DFT results

| Compound | Symmetry | Case | Theory | Result | experimental value |
|---|---|---|---|---|---|
| orthorhombic CdAsP | I2_12_12_1 | - | DFT (PBEsol) | VRH shear modulus G 23.99 GPa; Young's modulus E in the Hill approximation 61.74 GPa; enthalpy of mixing ΔH_mix from the I4122 end members CdAs2 and CdP2 19.94 meV atom⁻¹; Poisson's ratio νH in the Hill approximation 0.287; speed of sound (longitudinal, polycrystalline) 3.912 km s⁻¹; speed of sound (shear waves, polycrystal) 2.139 km s⁻¹ | - |
| rhombohedral ZrSn3AsTe7 | R-3m | intermediate defect pair | DFT (PBEsol) | d_min(As–As) 5.654 angstrom | - |
| rhombohedral sodium yttrium fluoride | R-3m | O_F defect (10-fold site), O doping level: 25% | DFT (PBE) | lattice constant a 3.957 angstrom | - |
| tetragonal SrMgSe2 | P4/mmm | - | r2SCAN meta-GGA | V/N 26.4 Å³ per atom | - |
| hexagonal Ta2NbN3 | P-62c | - | DFT (PBE) | V/N 11.5 Å³ per atom | - |
| hexagonal TaWN2 | P-6m2 | - | DFT (PBEsol) | V/N 10.4 Å³ per atom | - |
| FeNiB | Fmmm | (110) surface, 5.3 Å film | DFT (PBEsol) | work function φ 4.65 eV | - |
| rocksalt lithium fluoride | - | V_F⁰ defect, 54-atom host supercell | DFT-LDA | M_tot per cell 1 μB; largest single-site spin moment (m_max) 0.029 μB | - |
| hexagonal CdPb | P-6m2 | (11-20) surface, thickness t = 5.1 Å | DFT (PBEsol) | avg. NN distance rNN 3.063 angstrom; slab thickness d between the centres of the outermost atoms 3.195 angstrom; min. internuclear distance 2.933 angstrom | - |
| alpha-lead fluoride | Pnma | (010) surface, thickness t = 3.9 Å | DFT (PBEsol) | avg. NN distance rNN 2.283 angstrom; slab thickness d between the centres of the outermost atoms 2.139 angstrom; min. internuclear distance 2.244 angstrom | - |
| 4H-silicon carbide | - | -0.75% biaxial strain in the (0001) plane | DFT (PBE) | calculated largest energy gap near the Fermi level 2.143 eV; calculated gap between the highest occupied and lowest unoccupied levels 2.143 eV | unstrained SiC (4H, P63mc): band gap 3.3 eV (indirect) |
| monoclinic Sn3Ge5S4Se4 | Pm | ultrathin sheet, 1-layer slab | rev-vdW-DF2 | directional harmonic mean hole mass ⟨1/mh*⟩⁻¹ 0.306 m0 | - |
| trigonal Cd2Hg3Zn3S8 | P3m1 | - | MACE-MPA-0 (machine-learned potential) | bulk modulus 54 GPa | - |
| rhombohedral ordered PbSe0.5Te0.5 | R-3m | I_Se defect, 1 in every 7 substituted | DFT (PBEsol) | calculated largest energy gap near the Fermi level 0.476 eV; calculated gap between the highest occupied and lowest unoccupied levels 0.000 eV | undoped PbSe0.5Te0.5 (alloy, Fm-3m): band gap 0.3 eV (300 K, optical gap) |
| monoclinic ordered NbAs0.5P0.5 | Pc | (010) surface, thickness t = 14.3 Å | DFT (PBE) | ionization potential (IP) 4.01 eV | - |
| TiSiO4 | Cmmm | (010) surface, 6.3 Å film | PET-OMAD-S (machine-learned potential) | surface formation energy 0.83 J m⁻² | - |
| monoclinic ordered Sc0.75Al0.25N | P2_1/m | - | DFT (PBE) | V/N 10.8 Å³ per atom | - |
| BP | I-4m2 | Ge substituting for B, under +1.5% of biaxial strain in the (001) plane, 1 in 16 | DFT (PBE) | substitution energy E_sub 2.76 eV | - |
| SnPtS4 | P2/m | sheet, 2 layers | MACE-MPA-0+D3(BJ) (machine-learned potential) | cleavage energy 0.49 J m⁻² | - |
| monoclinic IrPtSi2 | P2_1/m | - | DFT (PBE) | average DOS within approximately ±0.4 eV of the Fermi level 0.166 states/eV per atom | - |
| tetragonal LiTiO2 | P4/mmm | F_O defect (next to 4 Li and 2 Ti), 1 in every 16 substituted | DFT (PBE) | lattice constant a 2.965 angstrom; c-axis length 4.031 angstrom; average distance from the dopant site to its 6 nearest neighbors 2.177 angstrom; relative change in volume per atom 0.985 % | - |
| Ti4NbAl2C3 | R3m | - | DFT (PBE) | average DOS within approximately ±0.4 eV of the Fermi level 0.346 states/eV per atom | - |
| tetragonal ordered Sc0.5Al0.5N | P4/mmm | - | DFT (PBEsol) | bulk modulus 227 GPa | - |
| rhombohedral CuZnAsBr | R3m | ultrathin sheet, 1-layer slab | DFT (PBEsol) | average DOS within approximately ±0.2 eV of the Fermi level 0.244 states/eV per atom | - |